{"formula": "Co5Ni", "sg": "P2/m", "xc": "PET-OMat-S (machine-learned potential)", "shear modulus (Hill average) [GPa]": 97.05, "Young's modulus (Hill average) [GPa]": 244.7, "Poisson's ratio (Hill average)": 0.261, "longitudinal speed of sound in a polycrystal [km/s]": 5.765, "transverse speed of sound in a polycrystal [km/s]": 3.280, "elastic Debye temperature [K]": 490.4}
{"formula": "MgCu2SnS4", "sg": "P-42m", "case": "on the lattice of MgCu2SnSe4", "xc": "HSE06", "calculated band gap [eV]": 0.94, "measured": "unstrained MgCu2SnS4 (I-42m): band gap 1.6 eV"}
{"formula": "RaO2", "sg": "C2/m", "xc": "PBEsol", "volume [Å³/atom]": 17.4}
{"formula": "PbCsCO3F", "sg": "P-6m2", "case": "+1% biaxial strain in the (0001) plane", "xc": "PET-OMat-S (machine-learned potential)", "volume [Å³/atom]": 19.1, "measured": "unstrained PbCsCO3F (P-6m2): volume 18.35 Å³/atom (293 K, diffraction)"}
{"formula": "ZnAu2SiTe4", "sg": "I-42m", "xc": "r2SCANh", "volume [Å³/atom]": 29.1}
{"formula": "V2RhC", "sg": "P63/mmc", "xc": "r2SCAN", "lattice constant a [Å]": 2.853, "lattice constant c [Å]": 12.89, "density [g/cm³]": 7.924, "mean distance to the nearest neighbour [Å]": 2.165}
{"formula": "ordered Si0.5Ge0.125Sn0.375", "sg": "Pmm2", "case": "at 1 GPa", "xc": "HSE06", "remark": "without LO-TO splitting", "highest zone-center phonon frequency [cm-1]": 451}
{"formula": "Ti2ZrSe6", "sg": "R-3", "case": "+1.5% biaxial strain in the (0001) plane", "xc": "GFN1-xTB (tight binding)", "remark": "doubtful: it relaxed to a cell whose proportions differ from the given one's by over 8%; without LO-TO splitting", "highest zone-center phonon frequency [cm-1]": 234}
{"formula": "AlGa3P3N", "sg": "Pmm2", "xc": "mBEEF", "calculated band gap [eV]": 0.45}
{"formula": "ordered Zn0.2Cd0.8S0.4Se0.6", "sg": "R3m", "case": "-1% biaxial strain in the (0001) plane", "xc": "r2SCAN", "lowest optical phonon at the zone centre (negative if imaginary) [cm⁻¹]": 24.48}
{"formula": "Mo5Lu", "sg": "P4/mmm", "case": "+1% uniaxial strain along [100], other dimensions held", "xc": "HSE12+SOC", "density of states within about 0.2 eV of the Fermi level [states/eV per atom]": 0.577, "energy relative to the unstrained cell [meV/atom]": 2.004, "uniaxial stress, positive in tension [GPa]": 3.743}
{"formula": "Sn2TaNbO7", "sg": "Cm", "case": "+3% uniaxial strain along [001], other dimensions held", "xc": "PBEsol", "energy relative to the unstrained cell [meV/atom]": 4.277, "uniaxial stress, positive in tension [GPa]": 3.110}
{"formula": "Al3FeMn2", "sg": "P4/mmm", "case": "+6.75% shear strain between [001] and [110]", "xc": "PBEsol", "lowest optical phonon at the zone centre (negative if imaginary) [cm⁻¹]": 155.2}
{"formula": "Mg2HgZnS4", "sg": "P-4m2", "xc": "PET-MAD-S 1.6 (machine-learned potential)", "formation energy [eV/atom]": -1.13}
{"formula": "PtPd2K2Te4", "sg": "C2/m", "xc": "sX-LDA", "calculated band gap [eV]": 0.68}
{"formula": "CdBe4Te5", "sg": "I-4m2", "case": "+1.6% uniaxial strain along [001]", "xc": "r2SCAN", "calculated band gap [eV]": 2.18}